GGA-PBEsol run on rhombohedral ScYSe2 (space group R-3m) finished: formation enthalpy = -1.76 eV/atom
LMBJ run on orthorhombic Zn2CdTe3 (space group C2221) finished: calculated bandgap = 2.13 eV
HSE run on In2AlGaSe4 (space group C2) finished: mass per unit volume = 4.781 g/cm³, mean nearest-neighbour (NN) spacing = 2.578 angstrom, a-axis length = 10.38 angstrom, lattice constant b = 8.558 angstrom, unit-cell edge length c = 6.215 angstrom, β (conventional cell) = 126.1 °
rVV10 run on alpha-SnSe (space group Pnma), -1.6% uniaxial deformation along [100] finished: atomic volume = 28.6 Å³ per atom; vs measured: unstrained SnSe (Fm-3m): volume 27.27 Å³/atom (diffraction)
GGA-PBEsol run on orthorhombic KCN (space group Pmmn) finished: formation enthalpy = -0.23 eV/atom; vs measured: KCN (I, Fm-3m): formation enthalpy -113.47 kJ/mol (298.15 K, solution calorimetry)
r²SCAN+rVV10 run on monoclinic GaSb3Se3Te3 (space group Pm) finished: softest optical mode frequency at q = 0 (negative if unstable) = -50.27 1/cm
GGA-PBEsol run on tetragonal AlAuS2 (space group I-42d) (remark: doubtful) finished: mean clamped-ion dielectric constant = 8.115, n∞ (orientational average) = 2.849
HSE12s run on tetragonal RuO2 (space group P42/mnm) finished: calculated bandgap = 0.00 eV; vs measured: band gap 0 eV (a metal, no gap)
rVV10 run on hexagonal BN (space group P-6m2), uniaxial [0001] strain of +1.5%, laterally clamped (remark: without LO-TO splitting) finished: highest optical phonon frequency at Γ = 1328 1/cm; vs measured: unstrained BN (hexagonal, P63/mmc): highest zone-centre phonon 1370 cm⁻¹ (Lorentz oscillator parameters from literature infrared data)
PET-OMat-S (machine-learned potential) run on monoclinic Mn3MgSeTe3 (space group C2) finished: Hill-averaged shear modulus GH = 12.34 GPa, polycrystalline Young's modulus (Hill) = 33.49 GPa, highest Γ-point phonon frequency of the simulation cell = 258.4 1/cm, polycrystalline Poisson's ratio ν (Hill average) = 0.356, longitudinal sound velocity vl (polycrystalline) = 3.571 km/s, transverse sound velocity vt of the polycrystalline aggregate = 1.687 km/s
HSE06+D3 run on monoclinic MoWSe4 (space group Cm) finished: minimum distance from W to its nearest neighbors = 2.507 angstrom, distance from tungsten to the furthest atom in its first coordination sphere = 2.513 angstrom
r²SCAN run on tetragonal Ir6SiGe (space group I-42m), +0.75% uniaxial deformation along [001] finished: softest optical mode frequency at q = 0 (negative if unstable) = 59.20 1/cm
HSE run on rhombohedral Pd3PtSr2 (space group R-3m), (10-10) biaxial strain, ε = +1.6% finished: atomic volume = 20.6 Å³ per atom
r²SCAN run on trigonal Sb3AlN3P (space group P3m1) (remark: doubtful) finished: formation enthalpy = 0.43 eV/atom
HSE run on hexagonal AlCu2La (space group P63/mmc) (remark: without LO-TO splitting) finished: highest optical phonon frequency at Γ = 301 1/cm
MACE-MPA-0 (machine-learned potential) run on K3RbPd2H4 (space group Amm2) finished: incompressibility = 20 GPa
optB88-vdW run on LuScZnIn (space group I4/mmm) finished: DOS within ~0.2 eV of EF = 0.738 states/eV per atom
GGA-PBEsol run on cubic AlKCs2Cl6 (space group Fm-3m) (remark: without LO-TO splitting) finished: highest optical phonon frequency at Γ = 346 1/cm
r²SCAN run on AlN (space group F-43m) finished: static dielectric constant ε0 = 8.0; vs measured: AlN (F-43m): static permittivity 8.07 (film, from the ellipsometric dielectric function)
GGA-PBEsol run on tetragonal NiPt2W (space group I4/mmm) finished: intrinsic resistivity at 300 K = 22.2 uOhm cm
HSE run on orthorhombic W3TaTi2 (space group Cmmm) finished: incompressibility = 224 GPa
r²SCAN run on Ag3Si (space group P63/mmc) finished: mass per unit volume = 8.756 g/cm³, mean nearest-neighbour (NN) spacing = 2.821 angstrom, a-axis length = 5.800 angstrom, unit-cell edge length c = 4.579 angstrom, ⟨d⟩ from the Ag site to its 12 NNs = 2.871 angstrom
r²SCAN run on Cd5SSe4 (space group I-4) finished: CBM effective mass = 0.10 m0
MVS run on tetragonal GaAg2BS4 (space group I-4) finished: direction-averaged hole mass mh (harmonic mean) = 0.887 m0